Computed values

When CrTlTe2 [P-3m1] is calculated with r2SCAN+rVV10, the mean atomic volume is 28.4 A^3/atom.

We ran r2SCAN on GaLiSiO4 [C2221] and found that its mean atomic volume is 11.9 A^3/atom. In the lab, GaLiSiO4 (R3) shows a volume of 11.64 Å³/atom (diffraction).

When RhSbS [P213] is calculated with r2SCAN, the mean atomic volume is 18.6 A^3/atom.

We ran r2SCAN on LiF·2H2O [Pna21] and found that its mean atomic volume is 8.7 A^3/atom.